First-principles data

[DFT-LDA] Y3C2 (R-3m): volume = 20 A^3/atom
[HSE06 hybrid DFT] Sn₂Ge₅C (Cmm2): volume = 22 A^3/atom
[DFT (PBEsol)] MnCu₂SnTe₃Se (Cm): volume = 27 A^3/atom
[PET-OMat-S+D3(BJ) (machine-learned potential)] Li₂AcInSe₃S (Cm): volume = 23 A^3/atom
[r2SCAN+rVV10] Ge₂SeTe (R3m), (0001)-plane biaxial strain: +2%: volume = 27 A^3/atom
[CHGNet 0.3.0 (machine-learned potential)] Ti₂CuPd₅ (I4/mmm): volume = 15 A^3/atom
[DFT-LDA] V₂GaC (P6₃/mmc): volume = 11 A^3/atom
[r2SCAN+SOC] HfInSeS (R3m): volume = 25 A^3/atom
[SG4] In₄BAs₃Sb₂ (R3m): volume = 28 A^3/atom
[DFT (PBEsol)] BePb3Sn2Te6 (C2/m): volume = 30 A^3/atom
[MACE-MPA-0 (machine-learned potential)] HfGeO₄ (Cmmm), (001)-plane biaxial strain: +3%: volume = 12 A^3/atom; vs experiment: unstrained HfGeO4 (I41/a): volume = 10.34 Å³/atom (diffraction)
[DFT (PBEsol)] LiCu2BiS4 (I-42m): volume = 20 A^3/atom
[r2SCAN+SOC] Ba₂Zn₂SiGa (P-6m2): volume = 28 A^3/atom
[PET-OMAD-S (machine-learned potential)] Ba₃MgSe₄ (Pm-3m): volume = 33 A^3/atom
[r2SCAN meta-GGA] FrCsPb2F6 (Fm-3m), -2.4% biaxial strain in the (111) plane: volume = 22 A^3/atom
[PBEsol0] Hg₃ZnSe₂Te₂ (R3m): volume = 30 A^3/atom